Calculations on SrCu4Si2 in Cmmm with r2SCAN yield a formation energy from the elements of -0.2 eV/atom.
In the lab, AgBiI4 (rudorffite, hexagonal setting, R-3m) shows a band gap of 1.72 eV (powder, UV-vis diffuse reflectance). Calculations on orthorhombic AgBiI<sub>4</sub> in #74 with HSE06 yield a calculated E<sub>g</sub> of 1.8 eV.
With r²SCANh, we obtain for the point defect Va<sub>O</sub><sup>×</sup> in monoclinic PdV<sub>2</sub>O<sub>6</sub> in #15 a net moment change per monovacancy (ΔM<sub>vac</sub>) of 0.00 μB.
Calculations on the point defect Na<sub>Ga</sub> in zinc-blende GaAs with r²SCAN, against HSE06's band edges yield an acceptor energy level E<sub>A</sub> measured from the top of the valence band of 0.32 eV and an ionization energy of the deepest defect level, measured from the nearer band edge of 0.67 eV.